{"formula": "CuPt₃Ti₄", "sg": "Pmmm, No. 47", "xc": "GGA-PBEsol", "remark": "without LO-TO splitting", "highest optical phonon frequency at Γ [1/cm]": 298}
{"formula": "AsNbS", "sg": "Immm, No. 71", "case": "under uniaxial strain of +3% in the [001] direction, other dimensions fixed", "xc": "SevenNet-0 (machine-learned potential)", "remark": "without LO-TO splitting", "highest optical phonon frequency at Γ [1/cm]": 284}
{"formula": "In5Al2P4As3", "sg": "R3m", "case": "+0.8% biaxial strain in the (0001) plane", "xc": "GGA-PBEsol", "remark": "without LO-TO splitting", "highest optical phonon frequency at Γ [1/cm]": 426}
{"formula": "AlO₄W", "sg": "C2/m, No. 12", "xc": "PET-OMat-S+D3(BJ) (machine-learned potential)", "remark": "doubtful; without LO-TO splitting", "highest optical phonon frequency at Γ [1/cm]": 840}
{"formula": "BiO₅V", "sg": "C2/c, No. 15", "xc": "GGA-PBEsol", "remark": "without LO-TO splitting", "highest optical phonon frequency at Γ [1/cm]": 881}
{"formula": "In4Al2P3Sb3", "sg": "P3m1", "case": "-1.6% uniaxial strain along [11-20]", "xc": "GGA-PBEsol", "remark": "without LO-TO splitting", "highest optical phonon frequency at Γ [1/cm]": 421}
{"formula": "Ba₂P", "sg": "Pnnm, No. 58", "xc": "HSE12s", "remark": "without LO-TO splitting", "highest optical phonon frequency at Γ [1/cm]": 192}
{"formula": "lead monotelluride", "sg": "P6₃/mmc, No. 194", "xc": "GGA-PBEsol", "remark": "without LO-TO splitting", "highest optical phonon frequency at Γ [1/cm]": 108, "experiment": "PbTe (rocksalt, Fm-3m): highest zone-centre phonon = 25.81 cm⁻¹ (single crystal, 100 K, inelastic neutron scattering)"}